| Formula | Symmetry | Case | Theory | Mean atomic volume [Å3/atom] | measured |
|---|---|---|---|---|---|
| rhombohedral antimony | R-3m | +0.75% axial strain in the [0001] direction | DFT-PBEsol | 29.6 | unstrained Sb (R-3m): volume 29.96 Å³/atom (4 K, diffraction) |
| B11 TiAg | P4/nmm | +0.75% uniaxial strain along [001] | DFT-PBEsol | 16.7 | unstrained TiAg (P4/mmm): volume 17.17 Å³/atom (diffraction) |
| SrAl2TiO6 | I-42m | - | PBEsol+U | 9.9 | - |
| PtTe2 | P-3m1 | +2% biaxial strain in the (10-10) plane | rev-vdW-DF2 | 26.7 | unstrained PtTe2 (P-3m1): volume 24.43 Å³/atom (diffraction) |
| In2AlP2As | P3m1 | at p = 2 GPa | DFT-PBE | 24.7 | - |
| Ni4GeSi3 | Pm | +1% biaxial strain in the (001) plane | DFT-PBE | 12.7 | - |
| KBiV2O7 | Pmc21 | - | PBE+U | 13.6 | - |
| rock-salt silver fluoride | Fm-3m | - | PBE+D3 | 15.8 | volume 14.89 Å³/atom (diffraction) |